* ErAu4 (I4/m): HSE03 theoretical bandgap 0.00 eV
* ZrTiTe3 (P2_1/m), (010) surface, 3.8 Å thin film: r²SCAN conduction band minimum below the vacuum level 4.69 eV
* Ti3Au4 (I4/mmm), (100) surface, 6.7 Å film: r²SCAN (remark: doubtful) surface formation energy 1.87 J m⁻²
* AgHg2AlTe4 (I-42m): HSE volume 33.0 A^3/atom
* VNbO4 (Pbcn): GGA-PBEsol magnetic moment 0.33 μ_B/atom
* double perovskite Cs2NaFeCl6 (Fm-3m): GAM largest single-site spin moment (m_max) 3.926 μ_B; vs experiment: ordered moment 3.4 μB (for Fe, 1.5 K, neutron powder diffraction)
* HP2-SiS2, Na dopant on a Si site (site 3 of 3), 1/12 substitution: r2SCAN+D3(BJ) theoretical largest energy gap near the Fermi level 1.622 eV, theoretical energy gap between occupied and unoccupied states 0.827 eV
* Be2Cd2Zn3S7 (Cm), neutral Zn-on-Be antisite defect (site 1 of 2), relative to the pure elements, supercell of 42 atoms: r2SCAN+D3(BJ) energy of formation 0.29 eV